Simulation summary

According to PET-MAD-S 1.6+D3(BJ) (machine-learned potential), YHBr<sub>2</sub> (P6<sub>3</sub>/mmc) has an energy of formation of -1.92 eV per atom.
At the r²SCAN level, delafossite GaCuO<sub>2</sub> (R-3m) (-0.8% [0001] uniaxial strain) shows a volume of 10.9 Å³ per atom. When unstrained GaCuO2 (R-3m) is measured, the volume is 11.32 Å³/atom (diffraction).
According to r2SCANh, ordered Cd<sub>0.6</sub>Mg<sub>0.4</sub>S<sub>0.2</sub>Te<sub>0.8</sub> (R3m) has a calculated band gap of 1.43 eV.
At the GGA-PBEsol level, ZnSn<sub>2</sub>PbS<sub>4</sub> (Cm) ((100)-plane biaxial strain: +1.5%) shows an energy relative to the unstrained cell of 1.763 meV/atom and a mean in-plane stress, positive in tension of 0.771 GPa.
According to r²SCAN, InZn<sub>4</sub>La (Cmmm) has a density of states within about 0.2 eV of the Fermi level of 0.303 states/eV per atom, a Drude plasma energy (mean over directions) of 4.477 eV and a resistivity times mean free path, ρλ (mean over directions) of 18.43 10⁻¹⁶ Ω m².
At the PET-MAD-S 1.6 (machine-learned potential) level, MgBaSe<sub>2</sub> (Pmmn) shows an elastic Debye temperature of 239.3 K.
At the AM05 level, CV<sub>2</sub> (P-3m1) (remark: doubtful) shows a mean Fermi velocity of 2.081 10⁵ m/s.
At the BEEF-vdW level, VTe<sub>2</sub> (P-3m1) (remark: doubtful: it relaxed to a cell whose proportions differ from the given one's by over 8%) shows a volume of 27.4 Å³ per atom. When VTe2 (C2/m) is measured, the volume is 24.47 Å³/atom (diffraction).
According to r2SCAN+D4, CdP<sub>2</sub>O<sub>6</sub> (P-31m) (remark: without LO-TO splitting) has a top optical phonon of 902 cm⁻¹.
According to r2SCAN0, cubic Mg<sub>2</sub>Si ((111)-plane biaxial strain: -2%) has a calculated smallest direct gap of 3.462 eV, an energy relative to the unstrained cell of 8.394 meV/atom and a mean in-plane stress, positive in tension of -3.218 GPa. Experiment gives unstrained Mg2Si (Fm-3m) a smallest direct gap of 2.17 eV.
According to PET-OMAD-S (machine-learned potential), ZrTiPt2Si2 (P-4m2) (-4.5% biaxial strain in the (001) plane) has an energy relative to the unstrained cell of 52.94 meV/atom and a mean in-plane stress, positive in tension of -11.03 GPa.
At the GGA-PBEsol level, YCa<sub>2</sub>Ba (P4/mmm) shows an elastic constant C13 of 16.24 GPa, an elastic constant C33 of 20.39 GPa, an elastic constant C44 of 18.70 GPa, a Drude plasma energy (mean over directions) of 2.055 eV, a Drude plasma energy (in the basal plane) of 2.313 eV and a Drude plasma energy (along c) of 1.401 eV.
According to MS2, TaZrMo4 (F-43m) (on the lattice of HfZrMo4) has a calculated band gap of 0.00 eV.
At the r²SCAN level, VB (I4<sub>1</sub>/amd) shows a volume of 9.0 Å³ per atom. As measured, VB (Cmcm) has a volume of 9.43 Å³/atom (diffraction).
According to GGA-PBEsol, Mo<sub>2</sub>ZrTi<sub>2</sub> (R-3m) has a resistivity at 300 K of 54.8 μΩ cm.
According to GFN1-xTB (tight binding), C (Fd-3m) (-1% [110] uniaxial strain) has a calculated smallest direct gap of 5.850 eV. In the lab, unstrained C (diamond, Fd-3m) shows a smallest direct gap of 7.02 eV (single crystal, 295 K, type IIb, optical).